Calculated properties

Formula  Space group  System  Theory  Remark  Result  experiment
Ni2Cu7  P-31m  (10-10) surface, 11.2 Å film  PET-OMat-S (machine-learned potential)  -  specific surface energy 1.93 J/m²  -
Al1 Mn2 Si1  -  (100)-cut slab, with a thickness of about 8 Å, orientation given in the ordered crystal's own axes  PBEsol+DMFT  -  largest screened d-shell local moment in the paramagnetic phase 2.658 μ_B; max. instantaneous d moment 3.004 μ_B  -
hexagonal Ge1 Nb3 Si2 Ti3(10-10) surface  P-62m, #189  t_film = 5.9 Å  DFT (r2SCAN)  -  specific surface energy 2.71 J/m²  -
rhombohedral Pt3 Se5 Te1  R3, #146  2D sheet, number of layers: 1  HSE06+BSE  -  binding energy of the lowest Q = 0 exciton 0.512 eV; lowest dipole-allowed exciton energy 1.539 eV  -
orthorhombic Ag5 F8 K3  Amm2, #38  -  optPBE-vdW  -  calculated bandgap energy 0.89 eV  -
orthorhombic Au3 In1 Pd1  Cmcm, #63  -  r2SCAN+SOC  doubtful: it includes the strain energy of another functional's geometry  formation energy per atom -0.25 eV atom⁻¹  -
L21 TiCu2Al  -  -  DFT (r2SCAN)  -  a-axis length 5.981 Å; calculated density 6.271 g/cm3; mean nearest-neighbour distance 2.590 Å; shortest nearest-neighbor distance 2.590 Å  a = 6.024 Å (diffraction)
Au2 Mg1 Mn1  -  (110)-cut slab, t ≈ 9 Å, outermost Mg atoms replaced with Zn  HSE03  -  magnetization M 1.18 μB/atom  -
rhombohedral Ca1 Ni1 O3(11-20) surface  R-3c, #167  t_film = 10.6 Å  DFT-LDA  doubtful: it includes the strain energy of another functional's geometry  specific surface energy 1.26 J/m²  -
hexagonal Al1 Pd1 Ti1(10-10) surface  P6_3/mmc, #194  t_film = 3.8 Å  DFT (r2SCAN)  -  work function 4.54 eV  -
orthorhombic Au3 In2 Sb1(010) surface  Cmcm, #63  t_film = 11.1 Å  DFT (r2SCAN)  -  mean nearest-neighbour distance 2.791 Å; slab thickness d between the centres of the outermost atoms 9.875 Å; shortest nearest-neighbor distance 2.705 Å  -
tetragonal Cu4 Pt1 Rh1  P4/mmm, #123  -  PET-OMat-S (machine-learned potential)  -  volume 12.9 Å^3/atom  -
FeBi2SnO6  P21/c  (010) surface, 9.0 Å film  HSE12s  -  magnetization M 0.40 μB/atom  -
monoclinic Ga3 In1 S2 Se2  Cm, #8  -  r2SCAN+D3(BJ)  -  calculated bandgap energy 1.36 eV  -
trigonal As1 Au1 La1(11-20) surface  P3m1, #156  t_film = 8.8 Å  DFT (PBEsol)  -  mean nearest-neighbour distance 2.754 Å; slab thickness d between the centres of the outermost atoms 7.153 Å; shortest nearest-neighbor distance 2.466 Å  -
orthorhombic Ag2 Ba5 Sn1  Fmmm, #69  zinc-for-silver substitution, 1/8 substitution  hybrid DFT (HSE06)  -  electronic density of states near the Fermi level (within about 0.4 eV) 0.791 states/eV per atom  -
orthorhombic In6 O8 Ta1 V1  Pmm2, #25  -  SCAN  -  directionally averaged hole effective mass (harmonic mean) 0.543 m_e  -
Ag5 Sc6 Sn1  -  (001)-cut slab, around 7 Å thick, {110} surface in the parent cubic setting, substitutional Mg on the outermost Ag sites  hybrid DFT (HSE06)  -  calculated bandgap energy 0.00 eV  -
gamma-InSe  R3m, #160  2D sheet, number of layers: 1  GW (G₀W₀@r2SCAN)  -  calculated bandgap energy 3.11 eV  InSe (gamma, layered, R3m): optical gap 1.9 eV (few layers, 2 layers, photoluminescence)
tetragonal Co4 Mn1 Ni4(100) surface  I4/mmm, #139  t_film = 7.4 Å  DFT (r2SCAN)  -  work function 4.37 eV  -
monoclinic In1 Li4 Sc3 Te8  C2/m, #12  -  PET-OMAD-S (machine-learned potential)  -  formation energy per atom -1.00 eV atom⁻¹  -
orthorhombic Ir2 Sb2 Ta1 Y1  Pmn2_1, #31  -  DFT-LDA  doubtful: it includes the strain energy of another functional's geometry  formation energy per atom -0.68 eV atom⁻¹  -
tetragonal Ag4 Cu1  P4/mmm, #123  -  r2SCAN+SOC  -  electronic density of states near the Fermi level (within about 0.4 eV) 0.265 states/eV per atom  -
rhombohedral La1 Ni1 O3(11-20) surface  R-3c, #167  t_film = 8.1 Å  DFT (r2SCAN)  -  mean nearest-neighbour distance 1.981 Å; slab thickness d between the centres of the outermost atoms 7.491 Å; shortest nearest-neighbor distance 1.839 Å  -